Calculated properties

Ruddlesden–Popper Ba3Zr2O7 by r2SCAN+rVV10 → formation energy -3.54 eV/atom
Sr2PO3F3 [Cc] by DFT (r2SCAN) → crystallographic density D_x 4.08 g/cm³, formation energy with respect to competing phases 21 meV/atom, atomisation energy per atom 5.48 eV/atom
Al7C3N3 [P63mc] by DFT (r2SCAN) → formation energy -0.76 eV/atom
CoAu2Ga6 [Immm, orthorhombic] by DFT (r2SCAN) → formation energy -0.21 eV/atom
NdB12 [Fm-3m, cubic] by DFT (PBE) → crystallographic density D_x 4.19 g/cm³, formation energy with respect to competing phases 48 meV/atom, electronic DOS g(E_F) 0.08 per eV per atom
Be2AlB2 [Pmma] by DFT (r2SCAN) → crystallographic density D_x 2.69 g/cm³, atomisation energy per atom 4.65 eV/atom, electronic DOS g(E_F) 0.185 per eV per atom
Ag2RuO2(AsO4) [P-1, triclinic] by DFT (r2SCAN) → largest local moment 1.15 μB, saturation magnetisation μ_0M_s 0.00 T, E(lowest non-FM order) − E(FM) -77 meV per magnetic atom
TlAlF4 [C2/c] by DFT (r2SCAN) → volume 13.6 Å³ per atom [experiment: TlAlF4 (P4/mmm): volume 14.36 Å³/atom (diffraction)]